Within r2SCAN, NbC (niobium carbide) (No. 216) is found to have a bulk modulus of 216 GPa. Experiment gives NbC (Fm-3m) a bulk modulus of 300 GPa (ultrasonic).
Within HSE06, Ta4Ir3 (No. 191) (in the Ta4Co3 lattice) is found to have an electronic density of states near the Fermi level (within about 0.2 eV) of 0.456 states/eV per atom.
Within rev-vdW-DF2, BiAs2InSe2Te4 (No. 6) (ε_biax = +3% in the (001) plane, all other strains zero) is found to have a strain energy Es of 14.32 meV/atom and an average in-plane stress (σxx + σyy)/2 (tensile > 0) of 2.469 GPa.
AgAu3In4O8 (No. 44) was studied in MACE-MPA-0 (machine-learned potential), where its bulk modulus equals 105 GPa.
LiBiO3 (lithium bismuthate) (No. 161) was studied in r2SCAN, where its cell volume per atom equals 12 Å3/atom.
Within rev-vdW-DF2, Cs2SnClBr5 (No. 107) is found to have a cell volume per atom of 35 Å3/atom.
Within HSE06, Ca3Ta2O3Se4 (No. 173) (in the Ca3Ta2O3S4 lattice) is found to have a calculated band gap Eg of 0.0 eV.
Within r2SCAN, BaTi2O5 (barium dititanate) (No. 62) (+1.6% [010] uniaxial strain) is found to have a unit-cell edge length a of 10.21 Å, a b-axis length of 3.987 Å, a c-axis length of 10.87 Å, a mass density of 4.702 g cm⁻³, an average nearest-neighbor distance of 1.940 Å and a minimum distance from Ba to its nearest neighbors of 2.726 Å. In experiments on BaTi2O5 (Pnma), a = 10.238, b = 3.927, c = 10.928 Å (diffraction, on the paper's own axes). In experiments on unstrained BaTi2O5 (monoclinic, C2), the density is 5.2 g/cm³ (single crystal).
Within WC, MgTiRh4Zn2 (No. 119) is found to have an electronic density of states near the Fermi level (within about 0.4 eV) of 0.417 states/eV per atom.
Ba2BiI (R-3m) was studied in PET-OMAD-S (machine-learned potential), where its bulk modulus equals 19 GPa.
Mn3Fe2Co2 (No. 69) (+0.8% [001] uniaxial strain) was studied in PBEsol, where its cell volume per atom equals 11 Å3/atom.
Within AM05, Ni5GaP (No. 123) ((100) plane strained biaxially by +0.8%) is found to have a calculated band gap Eg of 0.0 eV.
ScGe2BiTe5 (No. 156) (ε_biax = -3% in the (0001) plane, all other strains zero) was studied in GW (G₀W₀@PBEsol), where its calculated band gap Eg equals 0.6 eV.
MgSn2Cl6 (C2/m) was studied in vdW-DF-cx, where its calculated band gap Eg equals 3.0 eV.
Hg2SiTe4 (No. 121) was studied in MACE-MPA-0 (machine-learned potential), where its Voigt–Reuss–Hill shear modulus equals 11.47 GPa, its Young's modulus E in the Hill approximation equals 27.65 GPa, its elastic stiffness constant C11 equals 24.78 GPa, its elastic stiffness constant C12 equals 5.97 GPa, its elastic stiffness constant C13 equals 13.17 GPa and its elastic stiffness constant C33 equals 30.91 GPa.
Within HSE06, Fe2MnNiGe8 (Immm) is found to have a calculated band gap Eg of 0.0 eV.